GaAlInBP4 (Pm), tin substituting for indium (Sn(In)), 1 of 4 replaced by PBE → a-axis length 6.600 Å, b-axis length 3.790 Å, unit-cell edge length c 6.630 Å, avg. dopant–NN distance (4 neighbors) 2.494 Å, volume change per atom -0.207 %
pyrochlore Y2Hf2O7 (Fd-3m), Bi substituting for Hf, 1 in 8 by PBEsol → total spin moment m_s of the cell 1 Bohr magnetons, maximum local spin moment 0.176 Bohr magnetons
Cd3ZnTeSe3 (R3m) by LDA → CBM effective mass 0.05 mₑ
NiPdCo(11-20) surface (P3m1), 6.5 Å slab by revPBE → workfunction 4.05 eV
PdNi2Pt2 (Cm) by EAM (force field) → B_0 224 GPa
AgLiSe(100) surface (P21), 8.2 Å slab by PBEsol → calculated direct gap E_g,dir 1.746 eV
zinc blende CdTe (F-43m), bismuth substituting for tellurium (Bi(Te)), 1 of 16 replaced by PBEsol → energy of substitution 1.81 eV
3R-WS2 (R3m), sheet, 5 layers by PBE+D3(BJ) → calculated energy gap 0.93 eV; vs experiment: WS2 (R3m): optical gap = 2.0 eV (nanostructure, 1 layer, 295 K, photoluminescence)
Hf4C3N (Pm-3m), boron substituting for carbon (B(C)), 1 of 12 replaced by PBEsol (remark: doubtful) → energy of substitution 1.01 eV
In4GaAs5 (Cm) by r²SCAN → a-axis length 7.374 Å, b-axis length 4.277 Å, unit-cell edge length c 17.53 Å, ρ_calc 5.481 g/cm³, ⟨d_NN⟩ 2.585 Å, average nearest-neighbor distance around In (CN = 4) 2.630 Å
VCl3 (R-3) by PBE+D3(BJ) → cell volume per atom 21.9 A^3/atom; vs experiment: volume = 22.62 Å³/atom (diffraction)
TiZrBiNaO6 (Cm) by PBE (remark: doubtful) → directional harmonic mean hole mass ⟨1/m_h*⟩⁻¹ 1.766 mₑ
SnTiSrBaO6 (Pmm2) by LDA (remark: doubtful) → directional harmonic mean hole mass ⟨1/m_h*⟩⁻¹ 1.077 mₑ
MoNbAs2(100) surface (Imm2), 8.3 Å slab by PBE → near-Fermi-level density of states (DOS, window half-width ≈ 0.2 eV) 0.835 states/eV per atom
HfZrSiGeO8 (I-4m2) by LDA → E_f -3.29 eV atom⁻¹
Nb2O5(010) surface (Pmmn), 19.3 Å slab by rSCAN → EA 4.58 eV; vs experiment: Nb2O5 (phase not stated): electron affinity = 4.33 eV